At the r2SCANh level, ErAsO₄ (I4₁/a, No. 88) shows a V/N of 11.4 Å³/atom.
At the WC level, stannite Cu2CdGeSe4 (I-42m) shows a V/N of 22.8 Å³/atom.
According to DFT-HSE06, Y₄Ru₄Ga (C2/m, No. 12) has a V/N of 21.3 Å³/atom.
According to DFT-r2SCAN, V₂Cr₂C₃ (C2/m, No. 12) (+1.5% biaxial strain in the (001) plane) has a V/N of 9.9 Å³/atom.
At the DFT-PBEsol level, ZnGaAsS (R3m, No. 160) (-0.8% biaxial strain in the (0001) plane) shows a V/N of 20.8 Å³/atom.
According to WC, TaNbVN₃ (P3m1, No. 156) (+0.5% biaxial strain in the (0001) plane) has a V/N of 10.1 Å³/atom.
At the DFT-PBEsol level, Zr₁₂ScAl₅N₆ (P-62m, No. 189) shows a V/N of 16.3 Å³/atom.
According to PET-MAD-S 1.6 (machine-learned potential), BaZrAs2 (P63/mmc) has a V/N of 26.9 Å³/atom.
At the PET-OMat-S (machine-learned potential) level, ZnPb₄Se₄Te (I4mm, No. 107) shows a V/N of 29.8 Å³/atom.
According to vdW-DF3-opt1, Ti₂Nb₃Ru₅ (P4/mmm, No. 123) has a V/N of 15.0 Å³/atom.
According to DFT-r2SCAN, orthorhombic TaNi₃ (-2% uniaxial strain along [100]) has a V/N of 11.9 Å³/atom. In the lab, unstrained TaNi3 (Pmmn) shows a volume of 12.22 Å³/atom (diffraction).
According to r2SCAN+rVV10, ZrTiSe₃Te (Cm, No. 8) (-2% biaxial strain in the (100) plane) has a V/N of 24.7 Å³/atom.